First-principles data

CsO (space group Immm), ε_biax = +1% in the (100) plane / PET-MAD-S 1.6 (machine-learned potential) / volume 27 Å^3/atom; vs experimental value: unstrained CsO (Immm): volume 26.11 Å³/atom (diffraction)
pyrolusite (MnO₂), +1.5% uniaxial deformation along [110] / PBEsol / volume 9 Å^3/atom; vs experimental value: unstrained MnO2 (P42/mnm): volume 9.30 Å³/atom (diffraction)
SnO₂ (space group C222₁) / HSEsol / calculated direct gap Eg,dir 3.680 eV; vs experimental value: SnO2 (rutile, P42/mnm): band gap 3.7 eV
TiTaSi2 (space group Immm), +2% biaxial strain in the (010) plane / LDA / DOS within ~0.2 eV of EF 0.553 states/eV per atom / mean Fermi velocity ⟨vF⟩ 5.194 10⁵ m/s
CoRh (space group P6̄m2), ε_biax = +0.5% in the (112̄0) plane / PBE / magnetic moment per atom 1.2 μB/atom
CsCdClI2 (space group Pmmm) / PBE / enthalpy of formation -1.2 eV per atom
WTi (space group Cmmm) / PBE / density 11.90 g/cm^3 / mean NN distance 2.748 Å / unit-cell edge length a 3.174 Å / unit-cell parameter b 4.542 Å / c 4.487 Å / W-site bond length averaged over the 14 nearest neighbours 2.942 Å
PbSi₄C₅ (space group I4̄m2) / BLYP (remark: doubtful) / hole conductivity effective mass (directional harmonic mean) 0.844 m₀
L12 Fe3Ga (space group Pm-3m) / PBE / volume 12 Å^3/atom; vs experimental value: volume 12.45 Å³/atom (diffraction)
InCu₂Au₂ (space group P3m1) / r2SCAN / DOS within ~0.2 eV of EF 0.274 states/eV per atom
FeTe₂ (space group P3̄m1) / rev-vdW-DF2 (remark: not the ground state) / calculated energy band gap 0.0 eV; vs experimental value: FeTe2 (marcasite, Pnnm): band gap 0.92 eV (polycrystal, thermal gap, from data above 600 K)
WSSe (space group R3m) / PBE+D3(BJ) / calculated energy band gap 0.8 eV; vs experimental value: WSSe (R3m): optical gap 1.77 eV (film, 1 layer, 295 K, micro-photoluminescence peak)